Simulation summary

1. rock-salt YSb in Fm-3m: LDA (VWN) calculated VBM–CBM gap 0.00 eV
2. sphalerite-type cadmium telluride, +3% (001) biaxial strain, out-of-plane dimension fixed: PBEsol mean NN distance 2.868 Å, shortest center-to-vertex distance in the Te coordination polyhedron 2.868 Å, d_max from Te to its first coordination shell 2.868 Å
3. sodium telluride in No. 225, -2% strain applied along the [001] axis: GW (G₀W₀@PBE) calculated lowest direct band-gap energy E_dir 3.481 eV
4. RuP2 in Immm: PBE heat of formation -0.23 eV per atom
5. half-Heusler PdTiGe: PBEsol bulk elastic modulus 150 GPa
6. ZrSiC2 in No. 156, -1.2% strain applied along the [11-20] axis: PBEsol νH 0.365, longitudinal acoustic velocity (polycrystalline average) 7.189 km s⁻¹, S-wave velocity of the polycrystalline material 3.315 km s⁻¹, θD from elastic constants 471.5 K
7. AlB2-type lutetium diboride in No. 191: PET-OMAD-S (machine-learned potential) lowest optical phonon frequency at Γ (imaginary shown as negative) 236.2 cm^-1
8. ordered Mg0.5Zn0.5Se in No. 156, +2% (0001) biaxial strain, out-of-plane dimension fixed: MS2 electron band mass 0.15 m_e
9. GaAgRuTi in No. 119: RPBE density of electronic states g(E) within roughly 0.2 eV on either side of the Fermi level 0.650 states/eV per atom, ⟨vF⟩ 3.558 10⁵ m/s
10. rock-salt lithium chloride in No. 225: PBE Voigt–Reuss–Hill shear modulus 20.41 GPa, Hill-averaged Young's modulus 50.52 GPa, C11 52.34 GPa, C12 22.03 GPa, C44 24.90 GPa, νH 0.238; vs expt.: shear modulus 19.3 GPa, Young's modulus 47.97 GPa (NaCl structure, polycrystal, 298 K, Voigt-Reuss-Hill average of single-crystal constants, from single-crystal elastic constants), C11 49.4 GPa (rock-salt, single crystal, 298 K), C12 23.1 GPa (single crystal, 300 K), C44 24.69 GPa (300 K), Poisson's ratio 0.245 (298 K)
11. scandium monoselenide in No. 225, at the lattice parameters of LaSe: PET-OMat-S (machine-learned potential) (remark: without LO-TO splitting) top zone-centre optical mode 66 cm^-1
12. NiAs-type palladium monotelluride: HSE06 calculated VBM–CBM gap 0.00 eV; vs expt.: band gap 0 eV (NiAs type, a metal, no gap)
13. rhombohedral germanium monotelluride, under biaxial strain of +2% in the (0001) plane: MACE-MPA-0 (machine-learned potential) average volume per atom 29.1 Å^3/atom; vs expt.: unstrained GeTe (Fm-3m): volume 27.16 Å³/atom (diffraction)
14. GaBAs2 in No. 160, under uniaxial strain of +3% in the [0001] direction, other dimensions fixed: LDA (remark: doubtful: the gap is so narrow that the bands may be crossed or inverted) calculated lowest direct band-gap energy E_dir 0.282 eV
15. antifluorite rubidium selenide, under biaxial strain of -1.5% in the (001) plane: revTPSS average volume per atom 43.4 Å^3/atom; vs expt.: unstrained Rb2Se (Fm-3m): volume 42.97 Å³/atom (diffraction)
16. MgPb2S2Se in No. 164: PBEsol (remark: without LO-TO splitting) top zone-centre optical mode 246 cm^-1